First-principles data

- Ho-In compound HoIn9 (#65): r2SCAN (remark: 4f levels left out) computed band-gap energy 0.00 eV
- Mo2SBr2 (#63): G0W0 with spin-orbit coupling computed band-gap energy 1.77 eV [measured: band gap 1.64 eV (single crystal, 298 K, cleaved surface, p-type, scanning tunneling spectroscopy)]
- Zn4KSb3O12 (#146): r2SCAN computed band-gap energy 2.50 eV
- As4Te3S3 (#4): DD-r2SCANH with spin-orbit coupling computed band-gap energy 1.82 eV
- yttrium gallium selenide YGaSe3 (#36): HSE06+D3 computed band-gap energy 2.09 eV
- cesium calcium iodide CsCaI3 (#194): G0W0 with spin-orbit coupling computed band-gap energy 5.81 eV
- B2TeO6 (#148): HSE06 computed band-gap energy 5.20 eV
- Ba-Hg-Tl compound BaHg2Tl6 (#162): r2SCAN computed band-gap energy 0.00 eV
- NaAlS2O8 (#147): r2SCAN computed band-gap energy 6.72 eV
- Heusler GaNbRu2 (#225): r2SCAN computed band-gap energy 0.00 eV
- ferroelectric NbLiO3 (#161): HSE06 computed band-gap energy 5.04 eV [measured: band gap 4.2 eV (trigonal, single crystal)]
- AgHg2GaTe4 (Pmn21): HSE06+D3 computed band-gap energy 0.79 eV
- Hg2PbSeS2 (#5): HSE06+D3 computed band-gap energy 1.73 eV
- KSbSe2 (#166): HSE06 computed band-gap energy 1.19 eV
- defect chalcopyrite Ga2HgSe4: r2SCAN+rVV10 computed band-gap energy 1.41 eV [measured: band gap 1.95 eV]
- InOCl (#59): HSE06 computed band-gap energy 4.01 eV
- copper hafnium telluride Cu2HfTe3 (#12): HSE06 computed band-gap energy 0.55 eV
- ZnBr3Cl (#51): DD-RSH-CAM with spin-orbit coupling computed band-gap energy 3.67 eV
- CaCO3 (#182): HSE06 computed band-gap energy 6.36 eV
- tetragonal GaAgS2: HSE06 computed band-gap energy 2.23 eV [measured: band gap 2.7 eV (77 K, photoluminescence excitation)]
- AgH3F4 (R-3): HSE06 computed band-gap energy 4.54 eV
- orthorhombic GaLaO3: HSE06 computed band-gap energy 5.42 eV [measured: band gap 4.4 eV (orthorhombic perovskite)]
- Li2PtGe (F-43m): r2SCAN computed band-gap energy 0.00 eV
- MgSb2O4 (#14): HSE06 computed band-gap energy 3.31 eV
- Bi4SI2 (C2/m): HSE06 computed band-gap energy 0.42 eV
- mercury indium sulfide HgIn2S2 (#187): r2SCAN+rVV10 computed band-gap energy 1.12 eV
- vacancy-ordered double perovskite HfCs2Cl6: DD-r2SCANH with spin-orbit coupling computed band-gap energy 7.49 eV [measured: optical gap 5.6 eV (powder, photoluminescence excitation maximum of the intrinsic 375 nm emission)]
- BaHI (#129): HSE06 computed band-gap energy 3.67 eV
- Ba2MgMoO6 (Fm-3m): HSE06 computed band-gap energy 3.57 eV [measured: band gap 2.7 eV (powder, diffuse reflectance)]
- HgBO2 (#5): HSE06 computed band-gap energy 4.07 eV
- HgWO4 (P2/c): HSE06 computed band-gap energy 3.42 eV
- K2GeAs2 (Ibam): DD-r2SCANH with spin-orbit coupling computed band-gap energy 1.96 eV